Calculated properties

Crystal & Space group & Theory & Result & expt. \\
\hline
MnZr4(PO4)6 & R-3 & r2SCAN+U & magnetisation 0.12 T & - \\
LaCo2P2 & P4/nmm & r2SCAN meta-GGA & magnetisation 0.13 T; spin polarisation at Fermi level -2 % & LaCo2P2 (I4/mmm): net moment 0.184 μB/atom (at 2 K, from Arrott plots of the magnetisation, on a single crystal) \\
orthorhombic Fe$_5$SiC & Cmc2$_1$ & r2SCAN meta-GGA & magnetisation 1.83 T; spin polarisation at Fermi level -33 % & - \\
trigonal CaEu$_2$I$_6$ & P$\bar{3}$1m & r2SCAN+rVV10 & magnetisation 0.42 T & - \\